Sc2RuIn (P4/mmm), 1.5 GPa
functional: PBEsol
volume: 19 Å³/atom
expt.: Sc2RuIn (P4/mmm) at ambient pressure: volume = 19.23 Å³/atom (293 K, diffraction)

CaZnHgF6 (Imm2)
functional: TM
volume: 13 Å³/atom